Computed values

## AlBP2 (P3m1), at 2.5 GPa
LC-ωPBE results
V/N: 15.2 Å^3/atom

## rhombohedral GeO$_{3}$Si (R$\bar{3}$)
DFT (PBEsol) results
V/N: 12.3 Å^3/atom

## tetragonal Cu$_{2}$S$_{4}$SiSr (I$\bar{4}$2m), (001) in-plane biaxial strain of +1.2%
SevenNet-0 (machine-learned potential) results
V/N: 19.9 Å^3/atom

## SeO3 (P6322)
PBEsol+D3(BJ) results
V/N: 9.2 Å^3/atom
measured: SeO3 (P-421c): volume = 15.32 Å³/atom (diffraction)

## monoclinic As$_{3}$GaIn$_{3}$N (Cm)
PET-OMAD-S (machine-learned potential) results
V/N: 23.2 Å^3/atom

## orthorhombic BiCuS$_{3}$Sr (Cmcm)
r2SCAN meta-GGA results
V/N: 22.7 Å^3/atom

## tetragonal AuC$_{2}$Na (P4/mmm)
TM results
V/N: 17.5 Å^3/atom

## trigonal ordered PtS$_{0.6}$SeTe$_{0.4}$ (P3m1), at a pressure of 2 GPa
r²SCAN+D3(BJ) results
V/N: 20.0 Å^3/atom